First-principles data

formula	symmetry	system	functional	calculated smallest direct gap [eV]	experiment
monoclinic Sr2ScNbO6	C2/m	+3.6% shear strain between [001] and [010]	SCAN0	5.672	-
CdZn4Se5	R3m	-	TPSSh	1.726	Cd0.2Zn0.8Se (alloy, zincblende, F-43m): band gap = 2.37 eV (film, 300 K, spectroscopic ellipsometry)
monoclinic YScAl2N4	P2/m	+1.2% biaxial strain in the (001) plane	evGW0@r2SCAN	1.876	-
AlB5P5As	Pm	+2% uniaxial strain along [010]	hybrid DFT (HSE06)	0.922	-
monoclinic SrBi2O4	C2/m	-1% uniaxial strain along [001]	vdW-DF-cx	2.732	-
trigonal LaCuS2	P3m1	at 3 GPa	hybrid DFT (HSE06)	2.817	-
rhombohedral TlInCl3	R3	+1.5% biaxial strain in the (0001) plane, other dimensions held	DFT (LDA)	2.248	-
rhombohedral RbScTe2	R-3m	+1% uniaxial strain along [1-100], other dimensions held	DD-RSH-CAM+SOC	2.388	-